Calculated properties

- ORb₃ (space group C2/m), spin-orbit: if heavy: r2SCAN phonon-limited resistivity at 300 K along the best direction 15.03 μΩ cm, ratio of the highest to the lowest resistivity by direction 4.37, phonon-limited resistivity at 77 K by Ziman's formula in r2SCAN, with any correction for spin-orbit coupling 5.77 μΩ cm, rise of the phonon-limited resistivity with temperature at 300 K in r2SCAN, with any correction for spin-orbit coupling 0.351 % per K, Drude lifetime of the electrons at 300 K in r2SCAN, with any correction for spin-orbit coupling 40.8 fs, plasma energy in r2SCAN, with any correction for spin-orbit coupling 2.06 eV
- N₃SrZr₂ (space group P3̄m1): r2SCAN phonon-limited resistivity at 300 K along the best direction 34.29 μΩ cm, ratio of the highest to the lowest resistivity by direction 1.57, phonon-limited resistivity at 77 K by Ziman's formula in r2SCAN 3.43 μΩ cm, rise of the phonon-limited resistivity with temperature at 300 K in r2SCAN 0.432 % per K, Drude lifetime of the electrons at 300 K in r2SCAN 6.6 fs, plasma energy in r2SCAN 4.36 eV
- MgZr2N3 (space group I4/mmm), spin-orbit: if heavy: r2SCAN phonon-limited resistivity at 300 K along the best direction 17.04 μΩ cm, ratio of the highest to the lowest resistivity by direction 1.66, phonon-limited resistivity at 77 K by Ziman's formula in r2SCAN, with any correction for spin-orbit coupling 1.44 μΩ cm, rise of the phonon-limited resistivity with temperature at 300 K in r2SCAN, with any correction for spin-orbit coupling 0.455 % per K, Drude lifetime of the electrons at 300 K in r2SCAN, with any correction for spin-orbit coupling 8.6 fs, plasma energy in r2SCAN, with any correction for spin-orbit coupling 5.39 eV
- Ni2BeGa (space group P4/mmm), spin-orbit: if heavy: r2SCAN phonon-limited resistivity at 300 K along the best direction 5.24 μΩ cm, ratio of the highest to the lowest resistivity by direction 1.70, phonon-limited resistivity at 77 K by Ziman's formula in r2SCAN, with any correction for spin-orbit coupling 0.87 μΩ cm, rise of the phonon-limited resistivity with temperature at 300 K in r2SCAN, with any correction for spin-orbit coupling 0.390 % per K, Drude lifetime of the electrons at 300 K in r2SCAN, with any correction for spin-orbit coupling 18.0 fs, plasma energy in r2SCAN, with any correction for spin-orbit coupling 6.14 eV
- AgTe₅ (space group Cmcm): PBEsol phonon-limited resistivity at 300 K along the best direction 29.61 μΩ cm, ratio of the highest to the lowest resistivity by direction 1.27, phonon-limited resistivity at 77 K by Ziman's formula 7.42 μΩ cm, rise of the phonon-limited resistivity with temperature at 300 K 0.341 % per K, Drude lifetime of the electrons at 300 K 4.2 fs, plasma energy in PBEsol 5.88 eV
- Co₃Fe (space group Pm3̄m): PBEsol phonon-limited resistivity at 300 K along the best direction 2.55 μΩ cm, mean spin polarisation of a current that phonons alone scatter 89 %, size of the mean spin polarisation of a current that phonons alone scatter 89 %, largest spin polarisation along any direction of a current that phonons alone scatter 89 %
- Zr3GeN (space group Cmcm), spin-orbit: if heavy: r2SCAN phonon-limited resistivity at 300 K along the best direction 19.95 μΩ cm, ratio of the highest to the lowest resistivity by direction 4.03, phonon-limited resistivity at 77 K by Ziman's formula in r2SCAN, with any correction for spin-orbit coupling 4.18 μΩ cm, rise of the phonon-limited resistivity with temperature at 300 K in r2SCAN, with any correction for spin-orbit coupling 0.393 % per K, Drude lifetime of the electrons at 300 K in r2SCAN, with any correction for spin-orbit coupling 12.6 fs, plasma energy in r2SCAN, with any correction for spin-orbit coupling 3.25 eV
- ordered Hf₀.₅Zr₀.₅N (space group R3̄m): PBEsol phonon-limited resistivity at 300 K along the best direction 11.90 μΩ cm, ratio of the highest to the lowest resistivity by direction 1.18, phonon-limited resistivity at 77 K by Ziman's formula 1.27 μΩ cm, rise of the phonon-limited resistivity with temperature at 300 K 0.428 % per K, Drude lifetime of the electrons at 300 K 5.8 fs, plasma energy in PBEsol 8.23 eV
- B₂NZr₂ (space group R3̄m), spin-orbit: if heavy: r2SCAN phonon-limited resistivity at 300 K along the best direction 12.08 μΩ cm, ratio of the highest to the lowest resistivity by direction 1.06, phonon-limited resistivity at 77 K by Ziman's formula in r2SCAN, with any correction for spin-orbit coupling 0.82 μΩ cm, rise of the phonon-limited resistivity with temperature at 300 K in r2SCAN, with any correction for spin-orbit coupling 0.470 % per K, Drude lifetime of the electrons at 300 K in r2SCAN, with any correction for spin-orbit coupling 11.3 fs, plasma energy in r2SCAN, with any correction for spin-orbit coupling 5.88 eV
- Fe₃Pd (space group Fm3̄m): PBEsol phonon-limited resistivity at 300 K along the best direction 4.18 μΩ cm, mean spin polarisation of a current that phonons alone scatter 95 %, size of the mean spin polarisation of a current that phonons alone scatter 95 %, largest spin polarisation along any direction of a current that phonons alone scatter 95 %
- La₅Li₄Se₇ (space group P3̄m1), spin-orbit: if heavy: r2SCAN phonon-limited resistivity at 300 K along the best direction 44.31 μΩ cm, ratio of the highest to the lowest resistivity by direction 184.35, phonon-limited resistivity at 77 K by Ziman's formula in r2SCAN, with any correction for spin-orbit coupling 13.44 μΩ cm, rise of the phonon-limited resistivity with temperature at 300 K in r2SCAN, with any correction for spin-orbit coupling 0.346 % per K, Drude lifetime of the electrons at 300 K in r2SCAN, with any correction for spin-orbit coupling 7.2 fs, plasma energy in r2SCAN, with any correction for spin-orbit coupling 3.20 eV
- Al₂GaNi₂ (space group P3̄m1): PBEsol phonon-limited resistivity at 300 K along the best direction 4.94 μΩ cm, ratio of the highest to the lowest resistivity by direction 1.63, phonon-limited resistivity at 77 K by Ziman's formula 0.60 μΩ cm, rise of the phonon-limited resistivity with temperature at 300 K 0.391 % per K, Drude lifetime of the electrons at 300 K 29.2 fs, plasma energy in PBEsol 5.44 eV
- CoFe₂V (space group F4̄3m): PBEsol phonon-limited resistivity at 300 K along the best direction 42.46 μΩ cm, mean spin polarisation of a current that phonons alone scatter 23 %, size of the mean spin polarisation of a current that phonons alone scatter 23 %, largest spin polarisation along any direction of a current that phonons alone scatter 23 %
- GaNiZn₂ (space group P6₃/mmc): r2SCAN phonon-limited resistivity at 300 K along the best direction 6.36 μΩ cm
- GaSe₃Y₄ (space group I4/mmm), spin-orbit: if heavy: r2SCAN phonon-limited resistivity at 300 K along the best direction 25.30 μΩ cm, ratio of the highest to the lowest resistivity by direction 1.21, phonon-limited resistivity at 77 K by Ziman's formula in r2SCAN, with any correction for spin-orbit coupling 4.14 μΩ cm, rise of the phonon-limited resistivity with temperature at 300 K in r2SCAN, with any correction for spin-orbit coupling 0.360 % per K, Drude lifetime of the electrons at 300 K in r2SCAN, with any correction for spin-orbit coupling 17.1 fs, plasma energy in r2SCAN, with any correction for spin-orbit coupling 3.26 eV
- GdMnNi₄ (space group F4̄3m): PBEsol phonon-limited resistivity at 300 K along the best direction 25.26 μΩ cm, mean spin polarisation of a current that phonons alone scatter -51 %, size of the mean spin polarisation of a current that phonons alone scatter 51 %, largest spin polarisation along any direction of a current that phonons alone scatter 51 %
- Al₄CuSc (space group P4/mmm): r2SCAN phonon-limited resistivity at 300 K along the best direction 8.41 μΩ cm, ratio of the highest to the lowest resistivity by direction 2.17, phonon-limited resistivity at 77 K by Ziman's formula in r2SCAN 1.11 μΩ cm, rise of the phonon-limited resistivity with temperature at 300 K in r2SCAN 0.393 % per K, Drude lifetime of the electrons at 300 K in r2SCAN 20.7 fs, plasma energy in r2SCAN 4.81 eV
- CuMg₄Pd (space group I422): PBEsol phonon-limited resistivity at 300 K along the best direction 5.43 μΩ cm, ratio of the highest to the lowest resistivity by direction 1.36, phonon-limited resistivity at 77 K by Ziman's formula 0.91 μΩ cm, rise of the phonon-limited resistivity with temperature at 300 K 0.366 % per K, Drude lifetime of the electrons at 300 K 18.4 fs, plasma energy in PBEsol 6.69 eV
- BBeMgN (space group P3̄m1): PBEsol phonon-limited resistivity at 300 K along the best direction 31.97 μΩ cm, ratio of the highest to the lowest resistivity by direction 7.25, phonon-limited resistivity at 77 K by Ziman's formula 0.93 μΩ cm, rise of the phonon-limited resistivity with temperature at 300 K 0.633 % per K, Drude lifetime of the electrons at 300 K 12.5 fs, plasma energy in PBEsol 2.95 eV
- Co₇Fe₅Si₄ (space group P4̄3m): PBEsol phonon-limited resistivity at 300 K along the best direction 8.64 μΩ cm, mean spin polarisation of a current that phonons alone scatter 87 %, size of the mean spin polarisation of a current that phonons alone scatter 87 %, largest spin polarisation along any direction of a current that phonons alone scatter 87 %
- Co2FeSi (space group Fm-3m): PBEsol phonon-limited resistivity at 300 K along the best direction 7.02 μΩ cm, mean spin polarisation of a current that phonons alone scatter 95 %, size of the mean spin polarisation of a current that phonons alone scatter 95 %, largest spin polarisation along any direction of a current that phonons alone scatter 95 %
- N₂Sc₃ (space group P3̄m1): PBEsol phonon-limited resistivity at 300 K along the best direction 11.61 μΩ cm, ratio of the highest to the lowest resistivity by direction 6.71, phonon-limited resistivity at 77 K by Ziman's formula 0.63 μΩ cm, rise of the phonon-limited resistivity with temperature at 300 K 0.489 % per K, Drude lifetime of the electrons at 300 K 26.1 fs, plasma energy in PBEsol 3.40 eV
- LiCu2Zn2Al7 (space group P4/mmm), spin-orbit: if heavy: r2SCAN phonon-limited resistivity at 300 K along the best direction 6.16 μΩ cm, ratio of the highest to the lowest resistivity by direction 2.58, phonon-limited resistivity at 77 K by Ziman's formula in r2SCAN, with any correction for spin-orbit coupling 1.08 μΩ cm, rise of the phonon-limited resistivity with temperature at 300 K in r2SCAN, with any correction for spin-orbit coupling 0.378 % per K, Drude lifetime of the electrons at 300 K in r2SCAN, with any correction for spin-orbit coupling 10.1 fs, plasma energy in r2SCAN, with any correction for spin-orbit coupling 7.91 eV
- Al₁₂CdNi₃Zn₂ (space group P4/mmm), spin-orbit: if heavy: r2SCAN phonon-limited resistivity at 300 K along the best direction 6.05 μΩ cm, ratio of the highest to the lowest resistivity by direction 2.56, phonon-limited resistivity at 77 K by Ziman's formula in r2SCAN, with any correction for spin-orbit coupling 0.80 μΩ cm, rise of the phonon-limited resistivity with temperature at 300 K in r2SCAN, with any correction for spin-orbit coupling 0.396 % per K, Drude lifetime of the electrons at 300 K in r2SCAN, with any correction for spin-orbit coupling 17.2 fs, plasma energy in r2SCAN, with any correction for spin-orbit coupling 6.13 eV
- Ti3InC2 (space group P63/mmc), spin-orbit: if heavy: r2SCAN phonon-limited resistivity at 300 K along the best direction 10.68 μΩ cm, ratio of the highest to the lowest resistivity by direction 3.92, phonon-limited resistivity at 77 K by Ziman's formula in r2SCAN, with any correction for spin-orbit coupling 1.28 μΩ cm, rise of the phonon-limited resistivity with temperature at 300 K in r2SCAN, with any correction for spin-orbit coupling 0.441 % per K, Drude lifetime of the electrons at 300 K in r2SCAN, with any correction for spin-orbit coupling 28.6 fs, plasma energy in r2SCAN, with any correction for spin-orbit coupling 3.47 eV
- NZr (space group R3̄m): r2SCAN phonon-limited resistivity at 300 K along the best direction 17.61 μΩ cm, ratio of the highest to the lowest resistivity by direction 2.99, phonon-limited resistivity at 77 K by Ziman's formula in r2SCAN 2.51 μΩ cm, rise of the phonon-limited resistivity with temperature at 300 K in r2SCAN 0.440 % per K, Drude lifetime of the electrons at 300 K in r2SCAN 7.1 fs, plasma energy in r2SCAN 4.65 eV; vs expt.: NZr (Fm-3m): plasma energy = 8.08 eV (film, Drude-Lorentz fit to a published dielectric function)
- AgHgPd₂ (space group I4/mmm): PBEsol phonon-limited resistivity at 300 K along the best direction 1.68 μΩ cm, ratio of the highest to the lowest resistivity by direction 1.51, phonon-limited resistivity at 77 K by Ziman's formula 0.41 μΩ cm, rise of the phonon-limited resistivity with temperature at 300 K 0.349 % per K, Drude lifetime of the electrons at 300 K 55.5 fs, plasma energy in PBEsol 6.38 eV
- Rh8ZnGeSi2 (space group Pm): PBEsol phonon-limited resistivity at 300 K along the best direction 43.94 μΩ cm, ratio of the highest to the lowest resistivity by direction 1.32, phonon-limited resistivity at 77 K by Ziman's formula 7.32 μΩ cm, rise of the phonon-limited resistivity with temperature at 300 K 0.366 % per K, Drude lifetime of the electrons at 300 K 13.5 fs, plasma energy in PBEsol 2.73 eV
- Co₂Li (space group Fd3̄m): PBEsol phonon-limited resistivity at 300 K along the best direction 16.47 μΩ cm, mean spin polarisation of a current that phonons alone scatter 17 %, size of the mean spin polarisation of a current that phonons alone scatter 17 %, largest spin polarisation along any direction of a current that phonons alone scatter 17 %
- C₂HfTa (space group R3̄m): PBEsol phonon-limited resistivity at 300 K along the best direction 13.38 μΩ cm, ratio of the highest to the lowest resistivity by direction 1.11, phonon-limited resistivity at 77 K by Ziman's formula 1.64 μΩ cm, rise of the phonon-limited resistivity with temperature at 300 K 0.452 % per K, Drude lifetime of the electrons at 300 K 8.6 fs, plasma energy in PBEsol 6.29 eV
- AlGa₂Ni₃ (space group P6/mmm), spin-orbit: if heavy: r2SCAN phonon-limited resistivity at 300 K along the best direction 2.82 μΩ cm, ratio of the highest to the lowest resistivity by direction 9.22, phonon-limited resistivity at 77 K by Ziman's formula in r2SCAN, with any correction for spin-orbit coupling 0.96 μΩ cm, rise of the phonon-limited resistivity with temperature at 300 K in r2SCAN, with any correction for spin-orbit coupling 0.371 % per K, Drude lifetime of the electrons at 300 K in r2SCAN, with any correction for spin-orbit coupling 22.1 fs, plasma energy in r2SCAN, with any correction for spin-orbit coupling 5.65 eV
- AgAl₄Na₂Si₂ (space group I4/mmm), spin-orbit: if heavy: r2SCAN phonon-limited resistivity at 300 K along the best direction 15.62 μΩ cm, ratio of the highest to the lowest resistivity by direction 25.82, phonon-limited resistivity at 77 K by Ziman's formula in r2SCAN, with any correction for spin-orbit coupling 3.43 μΩ cm, rise of the phonon-limited resistivity with temperature at 300 K in r2SCAN, with any correction for spin-orbit coupling 0.376 % per K, Drude lifetime of the electrons at 300 K in r2SCAN, with any correction for spin-orbit coupling 18.4 fs, plasma energy in r2SCAN, with any correction for spin-orbit coupling 3.40 eV